DFT results

formula & space group & system & theory & remark & result & observed \\
\hline
ordered Ba0.5Sr0.5Zr0.5Ti0.5O3 & #129 & - & r2SCAN & doubtful & reciprocal of the direction-averaged inverse hole effective mass 1.256 m_0 & - \\
ordered Ta1.5Nb0.5S5 & #99 & - & PBE & - & a-axis lattice constant 6.510 angstrom; lattice parameter c 11.38 angstrom; D_calc 3.292 g/cc; mean nearest-neighbour distance 2.332 angstrom & - \\
Pb7Bi4Se13 & C2/m & +0.5% uniaxial strain along [100] & PET-OMAD-S (machine-learned potential) & - & energy relative to the unstrained structure 0.075 meV/atom; uniaxial stress (+ tensile, − compressive) 0.167 GPa & - \\
2H-WTe2 & P63/mmc & - & rVV10 & - & bulk modulus 40 GPa & - \\
MgSiO3 & Cm & +1.5% biaxial strain in the (100) plane & PBEsol & - & calculated lowest direct band-gap energy E_dir 1.722 eV & unstrained MgSiO3 (enstatite, Pbca): band gap = 8.8 eV (300 K, normal-incidence specular reflectance) \\
Cu2Cd3Sn3O8 & C2 & - & SevenNet-0+D3(BJ) (machine-learned potential) & doubtful: it relaxed to a cell whose proportions differ from the given one's by over 8% & lowest zone-centre optic mode frequency (negative when imaginary) 31.00 cm⁻¹ & - \\
Co & #225 & - & PBEsol & - & density of states N(E) averaged over approximately EF ± 0.2 eV 1.123 states/eV per atom; average electron speed at the Fermi level 3.859 10⁵ m/s; spin polarization P close to the Fermi level -73.32 %; modulus of rigidity (Hill average) 117.9 GPa; Young's modulus (Voigt–Reuss–Hill average) 304.7 GPa; C11 336.9 GPa & Young's modulus = 199.7 GPa (β (fcc), 298 K), C11 = 225 GPa (298 K); Co (ε, hexagonal, P63/mmc): shear modulus = 76 GPa \\
cubic perovskite SrSnO3 & - & 2.5 GPa & r2SCAN & - & cell volume per atom 13 Å3/atom & SrSnO3 (Pnma) at ambient pressure: volume = 13.07 Å³/atom (diffraction) \\
NbP & I41md & +1% biaxial strain in the (001) plane, other dimensions held & PBEsol & - & mean nearest-neighbour distance 2.533 angstrom; d_min(Nb–first shell) 2.533 angstrom; longest Nb bond length in the first coordination shell 2.545 angstrom & - \\
ordered Sn0.5Ge0.5Te & #12 & - & HSE06@PBE & doubtful: the step to a band edge, which was taken from another method's bands, may not hold here & calculated bandgap 0.4 eV & - \\
w-BN & P63mc & - & PW91 & - & cell volume per atom 6 Å3/atom & BN (F-43m): volume = 5.91 Å³/atom (diffraction) \\
Mg5Co9P7 & #174 & -2% strain applied along the [0001] axis & PET-OMat-S (machine-learned potential) & - & cell volume per atom 12 Å3/atom & - \\
CaF2 & #136 & (001) biaxial strain, ε = +2.4% & r2SCAN & - & calculated bandgap 7.5 eV & unstrained CaF2 (Fm-3m): band gap = 12.6 eV \\
cubic spinel CuRh2O4 & - & 9 GPa & PBEsol & - & maximum atom-resolved spin moment 0.215 μ_B & CuRh2O4 (I41/amd): ordered moment = 0.56 μB (for Cu, reduced by quantum fluctuations, at 4 K, by neutron diffraction, on a powder) \\
La2YLuO6 & #156 & (0001) biaxial strain, ε = -2% & B3LYP & - & calculated bandgap 5.4 eV & - \\
CoNiAl2 & #123 & - & PBE & - & magnetic moment 0.1 μB/atom & - \\